{"compound": "Al3PAs2", "space_group": "I-4m2", "system": "2 GPa", "method": "r2SCAN", "volume strain ε_V [%]": -2.318}
{"compound": "SnSi2Ge", "space_group": "Cm", "method": "LDA", "V/N [Å^3/atom]": 23.1}
{"compound": "SrPAs", "space_group": "Cmcm", "method": "PET-OMat-S (machine-learned potential)", "remark": "without LO-TO splitting", "highest Γ-point phonon frequency [cm^-1]": 236}
{"compound": "MgCu2Se2", "space_group": "R-3m", "method": "PBEsol", "remark": "doubtful: the gap is so narrow that the bands may be inverted", "CBM effective mass [m0]": 0.03}
{"compound": "SrPtP", "space_group": "P63/mmc", "method": "PBEsol", "incompressibility [GPa]": 95}
{"compound": "CrNi5", "space_group": "P-62m", "method": "MEAM (force field)", "VRH shear modulus G [GPa]": 80.39, "VRH-averaged elastic modulus E [GPa]": 210.8, "elastic constant C11 [GPa]": 311.6, "elastic constant C12 [GPa]": 149.2, "elastic constant C13 [GPa]": 99.78, "elastic constant C33 [GPa]": 350.4}
{"compound": "Ti3Se2S4", "space_group": "C2/m", "system": "1 GPa", "method": "r2SCAN+D3(BJ)", "V/N [Å^3/atom]": 19.5}
{"compound": "LaTiIr2Ga", "space_group": "I-4m2", "method": "HSE06", "wavenumber of the lowest-lying optical phonon at the Brillouin zone centre (negative if imaginary) [cm^-1]": 86.05}
{"compound": "Al2PAsO8", "space_group": "Cmmm", "system": "+1.2% shear strain between [001] and [100]", "method": "r2SCAN", "remark": "without LO-TO splitting", "highest Γ-point phonon frequency [cm^-1]": 895}
{"compound": "Fe3Cu", "space_group": "I4/mmm", "method": "r2SCAN+rVV10", "magnetization M [Bohr magnetons per atom]": 2.10}
{"compound": "GeO2", "space_group": "Cc", "experimental value": "GeO2 (P42/mnm): static permittivity 14.5 (single crystal, in the basal plane, infrared reflectance)", "method": "r2SCAN", "static dielectric constant κ": 5.0}
{"compound": "RbAu", "space_group": "Fm-3m", "method": "HSE06", "calculated minimum vertical band gap [eV]": 2.767}
{"compound": "Rb2NaTa3O9", "space_group": "P-3m1", "method": "MACE-MPA-0 (machine-learned potential)", "incompressibility [GPa]": 179}
{"compound": "SiP", "space_group": "R-3m", "experimental value": "SiP (Cmc21): volume 20.64 Å³/atom (293 K, diffraction)", "method": "HSE06+D3(BJ)", "V/N [Å^3/atom]": 19.1}
{"compound": "VWCN", "space_group": "Amm2", "method": "r2SCAN+SOC", "calculated band gap E_g [eV]": 0.00}
{"compound": "Rb2CuAuO4", "space_group": "Amm2", "method": "WC", "alloy formation enthalpy from the Cmcm parent compounds RbCuO2 and RbAuO2 [meV atom⁻¹]": 11.11}
{"compound": "AlSb", "space_group": "F-43m", "system": "-1% axial strain in the [110] direction", "experimental value": "unstrained AlSb (F-43m): band gap 1.65 eV (300 K)", "method": "RS-DDH", "calculated band gap E_g [eV]": 1.56}
{"compound": "Mg2Zn2SnPbO8", "space_group": "C2/m", "method": "r2SCAN+rVV10", "CBM effective mass [m0]": 0.26}
{"compound": "CdTe5", "space_group": "P2/m", "method": "OFR2", "DOS within ~0.4 eV of E_F [states/eV per atom]": 0.444}
{"compound": "Ca6S5Se", "space_group": "C2/m", "method": "r2SCAN", "mean distance d_avg of the 6 nearest atoms from the Ca site [angstrom]": 2.869}
{"compound": "Sr2HgO3", "space_group": "R-3m", "method": "MACE-MPA-0 (machine-learned potential)", "E_f [eV/atom]": -2.17}
{"compound": "Hg3BiClI2", "space_group": "Pm", "method": "SCAN+rVV10", "E_f [eV/atom]": -0.38}
{"compound": "Cd3In3Bi3SeS2", "space_group": "Cm", "method": "HSE06", "V/N [Å^3/atom]": 32.5}
{"compound": "2H-YCuO2", "method": "PBEsol", "V/N [Å^3/atom]": 15.1}